{"formula": "MgAl2", "case": "(0001) film, about 7 Å thick ({111} on the underlying cubic axes)", "xc": "DFT-PBE", "remark": "doubtful", "DOS near EF (about ±0.2 eV) [states/eV per atom]": 0.606}
{"formula": "Ge1 N4 Si2", "sg": "Pm, #6", "case": "neutral Va(Ge) defect (site 2 of 2), calculated in a cell of 28 atoms", "xc": "DFT-PBE", "theoretical max. energy gap near EF [eV]": 2.739, "theoretical energy of the lowest unoccupied state relative to the highest occupied state [eV]": 0.000}
{"formula": "BaSrTe2O6", "sg": "Pm", "xc": "DFT-PBEsol", "remark": "doubtful", "theoretical band gap Eg [eV]": 2.1}
{"formula": "Nb2VCN2", "sg": "I4/mmm", "case": "(001) surface, 13.4 Å film", "xc": "DFT-PBE", "average nearest-neighbor distance [Å]": 2.082, "film thickness (nucleus to nucleus) [Å]": 11.12, "shortest nearest-neighbor distance [Å]": 1.977}
{"formula": "C2 N1 Ti2 V1", "sg": "I4mm, #107", "case": "(110) face, 6.3 Å thick layer", "xc": "DFT-PBEsol", "surface formation energy [J m-2]": 1.6}
{"formula": "In2Ga3As5 (indium gallium arsenide)", "sg": "Cm, #8", "case": "neutral In(Ga) defect (site 3 of 3), calculated in a cell of 40 atoms", "xc": "HSE06+D4", "theoretical max. energy gap near EF [eV]": 0.669, "theoretical energy of the lowest unoccupied state relative to the highest occupied state [eV]": 0.669, "observed": "Ga0.6In0.4As (alloy, F-43m): band gap = 0.9 eV (polycrystal, direct, n-type, extrapolated to 0 K, optical absorption)"}
{"formula": "HfMoSe3Te", "sg": "P3m1", "case": "V substituting for Mo, 1 in 4", "xc": "rev-vdW-DF2", "DOS near EF (about ±0.4 eV) [states/eV per atom]": 0.550}
{"formula": "HfZrAs4 (hafnium zirconium arsenide)", "sg": "Pmn21, #31", "case": "(100) face, 3.6 Å thick layer", "xc": "DFT (LDA)", "workfunction [eV]": 4.7}
{"formula": "3R-MoS2", "sg": "R3m, #160", "case": "2D sheet, 1-layer", "xc": "DFT (LDA)", "ΔEf [eV/atom]": -1.1}
{"formula": "GaAl3O6 (gallium aluminum oxide)", "sg": "R3, #146", "case": "Cd(Ga) defect, substitution level 1/4", "xc": "DFT (LDA)", "remark": "doubtful: a missing or small moment may come from starting with too little spin, or none", "net spin magnetisation per cell [μ_B]": 0.000, "maximum local spin moment [μ_B]": 0.000}
{"formula": "Zn3Ga2O6 (zinc gallium oxide)", "sg": "Cm, #8", "xc": "DFT (LDA)", "average volume per atom [Å³ per atom]": 11}
{"formula": "Ge1 Si3 Ta1 Ti1", "sg": "C2, #5", "case": "(100) face, 6.4 Å thick layer", "xc": "DFT-PBE", "average nearest-neighbor distance [Å]": 2.564, "film thickness (nucleus to nucleus) [Å]": 4.619, "shortest nearest-neighbor distance [Å]": 2.512}
{"formula": "O'3-NaNiO2", "case": "(100) face, 7.5 Å thick layer", "xc": "SevenNet-0 (machine-learned potential)", "surface formation energy [J m-2]": 1.0}
{"formula": "In2AlN3 (indium aluminum nitride)", "sg": "Cmc21, #36", "xc": "PET-OMat-S (machine-learned potential)", "incompressibility [GPa]": 138}
{"formula": "intermetallic PtAgCu2", "sg": "Pmm2, #25", "xc": "PET-MAD-S 1.6 (machine-learned potential)", "GH [GPa]": 44.86, "E_Hill [GPa]": 121.7, "Poisson's ratio (Voigt–Reuss–Hill average)": 0.356, "vL (polycrystal) [km/s]": 3.978, "vt (polycrystal) [km/s]": 1.880, "θD from elastic constants [K]": 260.9}
{"formula": "CuAu-ordered AgInSe2", "xc": "AM05", "average volume per atom [Å³ per atom]": 28, "observed": "AgInSe2 (I-42d): volume = 27.27 Å³/atom (diffraction)"}